{"formula": "fluorite-type CoSi2", "sg": "Fm-3m", "case": "-0.8% biaxial strain in the (110) plane", "xc": "PET-MAD-S 1.6 (machine-learned potential)", "lowest optical phonon at the zone centre (negative if imaginary) [cm⁻¹]": 306.1}
{"formula": "PbHgS2", "sg": "No. 156", "xc": "optB88-vdW", "mean electron effective mass [m_e]": 0.24}
{"formula": "YScTaNbO8", "sg": "No. 3", "xc": "LDA", "remark": "doubtful: it includes the strain energy of another functional's geometry", "formation energy [eV/atom]": -3.54}
{"formula": "germanium carbide", "sg": "No. 119", "xc": "GGA-PBE", "remark": "doubtful", "density of states within about 0.2 eV of the Fermi level [states/eV per atom]": 0.165}
{"formula": "KCu3MnS4", "sg": "No. 215", "case": "(001) plane strained biaxially by -0.75%", "xc": "GGA-PBEsol", "density of states within about 0.2 eV of the Fermi level [states/eV per atom]": 0.576, "spin polarisation near the Fermi level [%]": 100, "largest spin moment on one atom [μB]": 2.562, "energy relative to the unstrained cell [meV/atom]": 0.187, "mean in-plane stress, positive in tension [GPa]": -0.183}
{"formula": "BaFe2TiO6", "sg": "R3", "xc": "GGA-PBEsol", "remark": "doubtful", "hole mass (harmonic mean over directions) [m_e]": 1.868}
{"formula": "L12 TaIr3", "sg": "Pm-3m", "case": "+2.25% biaxial strain in the (001) plane, other dimensions held", "xc": "CHGNet 0.3.0 (machine-learned potential)", "lowest optical phonon at the zone centre (negative if imaginary) [cm⁻¹]": 12.51}
{"formula": "W2AlN3", "sg": "No. 71", "case": "at 16 GPa", "xc": "GGA-PBE", "volume [Å³/atom]": 9.1}
{"formula": "PbMgS2", "sg": "No. 156", "xc": "GGA-PBEsol", "calculated smallest direct gap [eV]": 1.573}
{"formula": "InGaO3", "sg": "No. 8", "case": "uniaxially strained by +0.8% along [001]", "xc": "HSE06@PBE", "calculated band gap [eV]": 2.69, "lab value": "unstrained InGaO3 (β-Ga2O3 type, C2/m): band gap = 3.3 eV (approximate)"}
{"formula": "AgAuTe", "sg": "No. 63", "xc": "PET-OMat-S (machine-learned potential)", "remark": "doubtful: it relaxed to a cell whose proportions differ from the given one's by over 8%; without LO-TO splitting", "highest zone-center phonon frequency [cm-1]": 183}
{"formula": "ZrTa2C3", "sg": "No. 12", "xc": "MACE-MPA-0 (machine-learned potential)", "formation energy [eV/atom]": -0.78}
{"formula": "MgCoO2", "sg": "No. 166", "xc": "PET-OMat-S (machine-learned potential)", "elastic constant C44 [GPa]": 95.52, "Poisson's ratio (Hill average)": 0.214, "longitudinal speed of sound in a polycrystal [km/s]": 7.546, "transverse speed of sound in a polycrystal [km/s]": 4.552, "elastic Debye temperature [K]": 703.1}
{"formula": "S3MoO12", "sg": "No. 148", "xc": "PET-OMAD-S (machine-learned potential)", "lowest optical phonon at the zone centre (negative if imaginary) [cm⁻¹]": -269.6}
{"formula": "WTaSeTe3", "sg": "No. 156", "xc": "r2SCAN+rVV10", "remark": "doubtful: it includes the strain energy of another functional's geometry", "formation energy [eV/atom]": -0.30}
{"formula": "MoNiSi", "sg": "No. 216", "xc": "GGA-PBE", "density of states within about 0.2 eV of the Fermi level [states/eV per atom]": 0.912, "mean Fermi velocity [10⁵ m/s]": 1.978, "spin polarisation near the Fermi level [%]": 25.20, "shear modulus (Hill average) [GPa]": 42.56, "Young's modulus (Hill average) [GPa]": 118.3, "elastic constant C11 [GPa]": 228.4}
{"formula": "AgMnF4", "sg": "No. 60", "xc": "PBE+U", "formation energy [eV/atom]": -2.29}
{"formula": "In4S5Se", "sg": "No. 5", "case": "(010) plane strained biaxially by +1.6%", "xc": "SevenNet-0+D3(BJ) (machine-learned potential)", "energy relative to the unstrained cell [meV/atom]": 2.602, "mean in-plane stress, positive in tension [GPa]": 1.109}
{"formula": "Ti2Ni2AlP", "sg": "No. 160", "xc": "r²SCAN", "calculated band gap [eV]": 0.52}
{"formula": "thallium monobromide", "sg": "No. 225", "case": "same cell size and shape as TlI", "xc": "rSCAN", "calculated smallest direct gap [eV]": 2.871, "lab value": "unstrained TlBr (Pm-3m): smallest direct gap = 3.05 eV (optical)"}
{"formula": "ReSTe", "case": "isolated sheet", "xc": "r²SCAN", "remark": "doubtful", "work function [eV]": 3.86}
{"formula": "WMoSe4", "sg": "No. 187", "case": "uniaxially strained by -2.25% along [0001]", "xc": "GFN1-xTB (tight binding)", "lowest optical phonon at the zone centre (negative if imaginary) [cm⁻¹]": 25.01}
{"formula": "Cd2SeTe", "sg": "No. 115", "case": "(001) plane strained biaxially by -0.8%", "xc": "HSE06@PBE", "calculated smallest direct gap [eV]": 1.199}
{"formula": "nickel tungsten oxide", "sg": "No. 13", "case": "alternating spin-up and spin-down (100) planes", "xc": "vdW-DF", "volume [Å³/atom]": 11.3, "lab value": "NiWO4 (P2/c): volume = 10.65 Å³/atom (diffraction)"}
{"formula": "La2FeAlO6", "sg": "No. 225", "xc": "MACE-MPA-0 (machine-learned potential)", "shear modulus (Hill average) [GPa]": 97.79, "Young's modulus (Hill average) [GPa]": 244.5, "elastic constant C11 [GPa]": 279.6, "elastic constant C12 [GPa]": 104.8, "elastic constant C44 [GPa]": 105.4}
{"formula": "WTi2V2C5", "sg": "No. 160", "case": "(0001) plane strained biaxially by +1.6%", "xc": "GFN1-xTB (tight binding)", "energy relative to the unstrained cell [meV/atom]": 7.437, "mean in-plane stress, positive in tension [GPa]": 7.599}
{"formula": "Li2HfMoO6", "sg": "No. 146", "case": "uniaxially strained by -1.5% along [0001]", "xc": "GGA-PBEsol", "mean transverse strain [%]": 0.453}
{"formula": "Li2OsFeN6", "sg": "No. 148", "case": "at 16 GPa", "xc": "optB86b-vdW", "net magnetic moment [μB/atom]": 0.00}
{"formula": "ScGe2SbTe5", "sg": "P3m1", "case": "-1% biaxial strain in the (0001) plane", "xc": "rev-vdW-DF2", "calculated band gap [eV]": 0.39}
{"formula": "Hf3V5N8", "sg": "Pmm2", "xc": "PET-OMat-S (machine-learned potential)", "remark": "without LO-TO splitting", "highest zone-center phonon frequency [cm-1]": 687}
{"formula": "AgCu4NiSn2", "sg": "No. 6", "case": "(010) plane strained biaxially by -0.8%", "xc": "r²SCAN", "lattice constant a [Å]": 4.792, "lattice constant b [Å]": 4.390, "lattice constant c [Å]": 5.496, "density [g/cm³]": 9.453, "mean distance to the nearest neighbour [Å]": 2.622, "shortest distance from Sn to its first shell of neighbours [Å]": 2.627}
{"formula": "Mn2Ni4ZnGe", "sg": "C2/m", "case": "+2.4% uniaxial strain along [001]", "xc": "WC", "net magnetic moment [μB/atom]": 1.00}